Computed values

Ga4CoRh3 in P4/mmm by r²SCAN -> lattice parameter along the a axis 2.970 Å, unit cell dimension c 11.92 Å, volumetric mass density 10.21 g cm⁻³, average nearest-neighbor distance 2.552 Å, mean interatomic distance between cobalt and its 8 nearest neighbouring atoms 2.500 Å
D022 InPd3 by PBEsol -> lattice parameter along the a axis 4.085 Å, unit cell dimension c 7.500 Å; vs measured: a = 4.1, c = 7.476 Å
Pd3Ti2 in C2/m, indium at the titanium position (In_Ti), 1 in 12 by PBEsol -> lattice parameter along the a axis 4.666 Å, lattice parameter b 14.17 Å, unit cell dimension c 4.596 Å, average of the 12 shortest interatomic distances from the doping site 2.875 Å, volumetric strain based on volume per atom 0.858 %
ScY12La3 in P4/mmm, strontium at the lanthanum position (Sr_La) (site 2 of 2), 1 in 6 by PBEsol -> lattice parameter along the a axis 5.014 Å, unit cell dimension c 19.97 Å, average of the 12 shortest interatomic distances from the doping site 3.609 Å, volumetric strain based on volume per atom 0.765 %
Al4Ga2AsSb5 in P3m1, lead at the aluminum position (Pb_Al) (site 2 of 4), 1 in 16 by r²SCAN -> lattice parameter along the a axis 4.324 Å, unit cell dimension c 21.18 Å, average of the 4 shortest interatomic distances from the doping site 2.906 Å, volumetric strain based on volume per atom 1.585 %
GeS2 in Fdd2 by r²SCAN -> lattice parameter along the a axis 11.30 Å, lattice parameter b 22.69 Å, unit cell dimension c 7.796 Å, volumetric mass density 2.725 g cm⁻³, average nearest-neighbor distance 2.226 Å, shortest interatomic distance 2.223 Å; vs measured: a = 11.66, b = 22.34, c = 6.86 Å (diffraction, on the paper's own axes), density = 3.01 g/cm³ (orthorhombic, 298 K)
Y5Ge3C in P6_3/mcm, arsenic at the germanium position (As_Ge), 1 in 12 by r²SCAN -> lattice parameter along the a axis 8.473 Å, unit cell dimension c 6.523 Å, average of the 7 shortest interatomic distances from the doping site 3.040 Å, volumetric strain based on volume per atom -0.271 %
Si2GeSn in P1, antimony at the tin position (Sb_Sn) (next to 4 Si), 1 in 8 by PBEsol -> lattice parameter along the a axis 4.090 Å, lattice parameter b 6.651 Å, unit cell dimension c 7.612 Å, average of the 4 shortest interatomic distances from the doping site 2.568 Å, volumetric strain based on volume per atom -0.097 %
L12 Ni3Ge in Pm-3m, molybdenum at the germanium position (Mo_Ge), 1 in 8 by r²SCAN -> lattice parameter along the a axis 3.541 Å, average of the 12 shortest interatomic distances from the doping site 2.499 Å, volumetric strain based on volume per atom 0.696 %
NiRh2Ru7 in P3m1, cobalt at the ruthenium position (Co_Ru) (site 5 of 7), 3.57% Co by PBEsol -> lattice parameter along the a axis 2.677 Å, unit cell dimension c 21.02 Å, average of the 12 shortest interatomic distances from the doping site 2.634 Å, volumetric strain based on volume per atom -0.605 %
Ir3MnLa2 in R-3m by r²SCAN -> lattice parameter along the a axis 5.642 Å, unit cell dimension c 12.46 Å
In8Te2Se3S3 in Pm, germanium at the indium position (Ge_In) (site 3 of 8), 1 in 16 by r2SCAN+D3(BJ) -> lattice parameter along the a axis 6.965 Å, lattice parameter b 4.048 Å, unit cell dimension c 17.12 Å, average of the 4 shortest interatomic distances from the doping site 2.620 Å, volumetric strain based on volume per atom -0.311 %
Al3Ag4 in C2/m by PBEsol -> lattice parameter along the a axis 12.07 Å, lattice parameter b 2.866 Å, unit cell dimension c 7.148 Å, volumetric mass density 7.527 g cm⁻³, average nearest-neighbor distance 2.731 Å, conventional unit cell angle β 113.9 deg
Ga4In7Sr3 in P-1, mercury at the indium position (Hg_In) (5-fold site), 1 in 14 by r²SCAN -> lattice parameter along the a axis 4.642 Å, lattice parameter b 9.100 Å, unit cell dimension c 9.393 Å, average of the 5 shortest interatomic distances from the doping site 2.824 Å, volumetric strain based on volume per atom -0.549 %
Ni6MnSb in P-6m2, magnesium at the manganese position (Mg_Mn), 25% Mg by PBEsol (remark: not the ground state) -> lattice parameter along the a axis 5.118 Å, unit cell dimension c 4.138 Å, average of the 12 shortest interatomic distances from the doping site 2.596 Å, volumetric strain based on volume per atom 0.758 %
zinc-blende beryllium selenide, iodine at the selenium position (I_Se), 12.5% I by r²SCAN -> lattice parameter along the a axis 5.244 Å, average of the 4 shortest interatomic distances from the doping site 2.666 Å, volumetric strain based on volume per atom 4.833 %
Ga4InAs5 in I-4m2, tellurium at the arsenic position (Te_As) (site 2 of 3), 1 in 15 by r²SCAN -> lattice parameter along the a axis 4.107 Å, unit cell dimension c 29.11 Å, average of the 4 shortest interatomic distances from the doping site 2.714 Å, volumetric strain based on volume per atom 2.995 %
Ga7Ni3 in Im-3m by r²SCAN -> lattice parameter along the a axis 8.359 Å; vs measured: a = 8.428 Å (single crystal, single-crystal X-ray diffraction)
Al2GaSc2N5 in R3m by r²SCAN -> lattice parameter along the a axis 3.029 Å, unit cell dimension c 36.77 Å
SnCd3Se4 in I-42m, aluminum at the tin position (Al_Sn), 1 in 4 by r²SCAN -> lattice parameter along the a axis 6.242 Å, unit cell dimension c 12.45 Å, average of the 4 shortest interatomic distances from the doping site 2.468 Å, volumetric strain based on volume per atom -2.314 %
Sr5Bi2O2 in P4/mmm, F substituting for O, 1 in 8 by r²SCAN -> lattice parameter along the a axis 5.120 Å, unit cell dimension c 10.04 Å, average of the 5 shortest interatomic distances from the doping site 2.691 Å, volumetric strain based on volume per atom 0.966 %
trirutile VTa2O6, tungsten at the tantalum position (W_Ta), 1 in 8 by r²SCAN (remark: not the ground state) -> lattice parameter along the a axis 4.766 Å, unit cell dimension c 9.072 Å, average of the 6 shortest interatomic distances from the doping site 1.989 Å, volumetric strain based on volume per atom -0.652 %
Cu2SrO3 in Cmmm, nickel at the copper position (Ni_Cu), 1 in 12 by r²SCAN -> lattice parameter along the a axis 3.912 Å, lattice parameter b 11.49 Å, unit cell dimension c 3.513 Å, average of the 4 shortest interatomic distances from the doping site 1.886 Å, volumetric strain based on volume per atom -0.215 %
Zn2Cl3Br in Pmm2, cadmium at the zinc position (Cd_Zn) (next to 2 Br and 2 Cl), 1 in 8 by r2SCAN+D3(BJ) -> lattice parameter along the a axis 3.739 Å, lattice parameter b 3.770 Å, unit cell dimension c 10.85 Å, average of the 4 shortest interatomic distances from the doping site 2.537 Å, volumetric strain based on volume per atom 2.357 %